Computed values

formula	space group	case	method	remark	result	observed
RbZnP	#194	-	r²SCAN+rVV10 with independent particles and HSE06's gap	-	independent-particle electronic dielectric constant 6.73; difference in optical absorption threshold between polarizations 1.35 eV; theoretical maximum solar cell efficiency for a film 500 nm thick 27.2 %; linear absorption coefficient at a wavelength of 589 nm 2.04 per μm	-
Lu2Rh3Ge	R-3m	-	anisotropic Eliashberg theory in PBEsol	-	superconducting critical temperature T$_c$ (anisotropic Migdal–Eliashberg) 1.4 K	-
Ba$_2$OTe	#129	-	HSE	-	calculated lowest direct bandgap 2.65 eV	band gap = 2.93 eV (single crystal, optical absorption edge)
wurtzite-derived BeSiN$_2$	-	-	r²SCAN, static, by perturbation theory	-	d$_{powder}$(ω = 0) 1.11 pm/V; static SHG coefficient d for parallel polarizations in the optimal direction 1.36 pm/V	-
ScRhH	#123	-	linear response in PBEsol	-	dimensionless e-ph coupling constant 0.24	-
K$_2$W$_3$O$_9$(TeO$_3$)	#14	-	r²SCAN	-	magnetic moment 0.00 μB/atom	-
MnFe$_2$As	#225	-	r²SCAN	-	density 8.58 g/cm³; atomization energy per atom 3.76 eV/atom; Fermi-level density of states 0.54 per eV per atom	-
anti-La2O3-type Mg$_3$N$_2$	-	-	a calculation of effective masses (r²SCAN on HSE06's structure, without spin-orbit coupling)	-	hole effective mass in the lightest direction 0.30 m₀; hole effective mass in the heaviest direction 4.41 m₀; VB1–VB2 splitting at the VBM 0.33 eV; smallest vertical gap to the next band up among states near the conduction band edge 3.29 eV; smallest energy separation to the next band among states near the valence band maximum 0.24 eV	-
ThTe$_2$Br$_2$	#2	-	HSE	-	calculated lowest direct bandgap 2.01 eV	-
δ-NbH$_2$	-	-	r²SCAN	-	magnetic moment 0.00 μB/atom	-
Yb$_2$IrIn$_8$	#123	-	linear response in PBEsol	-	dimensionless e-ph coupling constant 0.23	-
Cs2SrH2F2	I4/mmm	-	r²SCAN+rVV10	-	frequency of the highest optical mode at q = 0 neglecting LO–TO splitting 1210 cm-1; fraction of the total IR intensity in the strongest line 35 %; IR intensity of the strongest mode 2158 km/mol per formula unit; ΣI_IR/V (all modes) 37.14 km/mol per Å³	-
LiOCN	#160	-	HSE	-	calculated lowest direct bandgap 6.52 eV	-
AgGeBSe4	Pc	-	r²SCAN+rVV10	-	density 5.34 g/cm³; atomization energy per atom 3.68 eV/atom	-
LiTm$_2$PS$_2$	#160	-	HSE	4f levels left out	calculated lowest direct bandgap 1.85 eV	-
Rb$_2$CuTaS$_4$	#70	temperature: 300, bands: hse06, carriers: holes, doping: 19	strained cells' stresses (r²SCAN)	-	longitudinal modulus M passed to AMSET 32 GPa	-
Na$_4$P$_2$O$_7$	#19	-	r²SCAN	-	ε$_{inf}$ 2.22; lowest optic-mode frequency ω$_{opt}$,min 41 cm-1; max. Gamma-point phonon frequency (incl. LO/TO splitting) 1208 cm-1; dielectric factor 1/ε∞ − 1/ε0 in the Fröhlich coupling 0.275	-
HfTiSe$_2$S$_4$	#6	-	r²SCAN+D4, averaged at 300 K	-	⟨m$_h$*⟩ 1.14 m₀	-
CaY$_2$Te$_3$	#194	-	r²SCAN+rVV10	-	magnetic moment 0.00 μB/atom	-
Pa3Pt2P3	R3m	-	r²SCAN	-	volume per atom 19.9 Å³/atom	-
Cs$_2$Sn$_2$BrCl$_5$	#7	-	r²SCAN+rVV10	-	volume per atom 34.0 Å³/atom	-
CeB2C	R-3m	-	r²SCAN	-	ΔH$_f$ -0.60 eV/atom	-
PbNb$_2$O$_6$	#162	-	HSE	-	calculated bandgap 3.17 eV	-
CuInTiO$_4$	#160	-	r²SCAN	-	magnetic moment 0.00 μB/atom	-